Within OFR2, a (10-10)-oriented beta-Na2ThF6 surface (15.6 Å thick film) is found to have a conduction band minimum below the vacuum level of 1.10 eV.
A sheet of ZrSnTe4 (P2/m) (layer number N = 1) was studied in r2SCAN+D3(BJ), where its electron work function equals 5.43 eV.
Within HSE06, the (100) surface of YNbSi (P4/nmm) (9.9 Å film) is found to have an electron work function of 3.73 eV.
A (10-10) film of Zr6AlAs2 (about 13 Å thick (on the ordered crystal's own axes), with Ti for the outermost Zr) was studied in PBEsol, where its net spin moment equals 0.17 μB per atom.
LiSr4Nb3O12 (Im-3m) was studied in HSE06, where its average volume per atom equals 12.9 Å³ per atom.
A sheet of SnPt3S8 (P2/m) (2 layers thick) was studied in rVV10, where its conduction band minimum below the vacuum level equals 5.07 eV.
Within BEEF-vdW, ScCuSnSe2Te (Cmcm) is found to have a density of electronic states g(E) within roughly 0.4 eV on either side of the Fermi level of 0.105 states/eV per atom.
a (0 1 0)-oriented CoPS surface (Pmn21) (13.1 Å thick film) was studied in SCAN+rVV10 (remark: doubtful), where its electron work function equals 5.23 eV.
Within PBEsol, a (11-20)-oriented MnFe2Co surface (P-6m2) (6.1 Å thick film) (remark: doubtful) is found to have a nearest-neighbor distance averaged over all atoms of 2.339 Å, a film thickness (nucleus to nucleus) of 4.922 Å and a minimum distance between any two atoms of 2.285 Å.
Within HSE06, a (10-10) film of Cs2CaCdI6 (thickness of about 7 Å, with substitution of the outermost I by Cl) is found to have a calculated band gap of 3.97 eV.
Within r2SCAN, Pd2AuTe6 (P-31m) is found to have a unit cell dimension a of 7.133 Å and a c-axis lattice parameter of 5.176 Å.
Within BEEF-vdW, the neutral H interstitial in TaW3N4 (Pmm2) (32-site supercell, all Δμ = 0 relative to the elemental phases) (remark: doubtful: it includes the strain energy of another functional's geometry) is found to have a defect formation energy of 1.97 eV.
Rb substituting for Ba in Ba2PbB6O12 (R-3) (1-in-4 replacement) was studied in r2SCAN+rVV10, where its energy of substitution equals 4.26 eV.
IrIn5 (Pmma) was studied in HISS, where its density of electronic states g(E) within roughly 0.4 eV on either side of the Fermi level equals 0.285 states/eV per atom.
A neutral Y vacancy in LaYOs4 (F-43m) (supercell size: 48 atoms) was studied in r2SCAN, where its density of electronic states g(E) within roughly 0.4 eV on either side of the Fermi level equals 1.092 states/eV per atom.
a (1 0 0)-oriented ordered GaP0.8Sb0.2 surface (I-4) (17.6 Å thick film) was studied in r2SCAN+D3(BJ), where its calculated band gap equals 1.39 eV.
Within r2SCAN, epsilon-Ag3Sn is found to have an average volume per atom of 18.8 Å³ per atom. As measured, it has a volume of 18.49 Å³/atom (diffraction).
The (010) surface of Ga2Si2O7 (P21/c) (4.7 Å film) was studied in HSEsol, where its conduction band minimum below the vacuum level equals 4.38 eV.
Within optB88-vdW, LaPt4 (I4/mmm) (remark: doubtful: it includes the strain energy of another functional's geometry) is found to have a formation energy per atom of -0.56 eV/atom.
Within HSE06+D3, TaVSe5 (Pmn21) is found to have a calculated band gap of 1.18 eV.
Within HSE06, CdHg2SSe2 (Cmc21) is found to have a formation energy per atom of -0.45 eV/atom.
Within PBEsol+DMFT, Ti substituting for Mg in wurtzite-derived Mg2PN3 (1-in-12 replacement) is found to have a maximum dynamically screened moment of a d shell in the paramagnetic state of 1.885 μ_B and a maximum equal-time d-shell moment of 2.063 μ_B.
Pb substituting for Al in ThNiAl (P31m) (1-in-9 replacement) was studied in r2SCAN, where its unit cell dimension a equals 7.086 Å, its c-axis lattice parameter equals 4.088 Å, its average bond length at the dopant site (6 nearest neighbors) equals 2.860 Å and its change in average atomic volume equals 1.913 %.
Within HSE06, a neutral Ba vacancy in Ba2ScSnO6 (Fm-3m) (30-site supercell, all Δμ = 0 relative to the elemental phases) (remark: doubtful: it includes the strain energy of another functional's geometry) is found to have a defect formation energy of 11.19 eV.
Within MS0, a (1 0 0)-oriented Nb3B4 surface (Immm) (7.8 Å thick film) is found to have an electron work function of 3.93 eV. Experiment gives Nb3B4 (Immm) a work function of 3.88 eV (extrapolated to 0 K from linear high-temperature dependence).
Within HSE06, a neutral Ba vacancy (next to 2 Cu, 2 Ge and 8 Si) in Ba2CuGeSi2 (Fmmm) (supercell size: 24 atoms) is found to have a density of electronic states g(E) within roughly 0.4 eV on either side of the Fermi level of 0.325 states/eV per atom.
W substituting for Mg in ilmenite-type MgGeO3 (R-3) (1 in 8) was studied in WC (remark: doubtful: the moment doesn't fit the electron count, so bands are partly filled on this k-mesh), where its calculated maximum gap around the Fermi energy equals 3.471 eV and its calculated HOMO-LUMO energy gap ΔE_HL equals 0.000 eV. As measured, undoped MgGeO3 (Pbca) has an optical gap of 5.68 eV (polycrystal, 295 K, diffuse reflectance).
MgNb17C9 (Cm) was studied in r2SCAN, where its unit cell dimension a equals 11.27 Å, its b-axis length equals 9.419 Å and its c-axis lattice parameter equals 7.373 Å.
Within HSE06, a (0 0 1)-oriented Au6Ag5Cu surface (Immm) (12.1 Å thick film) (remark: doubtful) is found to have a density of electronic states g(E) within roughly 0.2 eV on either side of the Fermi level of 0.263 states/eV per atom.
Sn substituting for Si (4-fold site) in Ce2Si7 (Cmmm) (1-in-28 replacement) was studied in PET-OMat-S (machine-learned potential), where its energy of substitution equals 0.94 eV.
Within r2SCAN, a (0 1 0)-oriented Cu2SnS3 surface (Fdd2) (17.1 Å thick film) is found to have a nearest-neighbor distance averaged over all atoms of 2.298 Å, a film thickness (nucleus to nucleus) of 15.69 Å and a minimum distance between any two atoms of 2.208 Å.
Within r2SCAN, ordered Mo0.25W0.75SiGe (Immm) is found to have an average volume per atom of 14.2 Å³ per atom.